crystal & space group & lab value & method & C12 [GPa] & C13 [GPa] & C33 [GPa] & C44 [GPa] & maximum local spin moment [μ_B] & Hill-averaged Poisson ratio \\
\hline
CoPdNi & P3m1 & - & DFT-PBE & 132.0 & 108.1 & 331.8 & 70.73 & 1.865 & 0.308 \\
FeCoNi & I4mm & FeCoNi (alloy, Fm-3m): Poisson's ratio 0.34 (isotropic average from single-crystal sound velocities) & DFT-PBEsol & 116.2 & 164.1 & 296.0 & 121.4 & 2.494 & 0.331 \\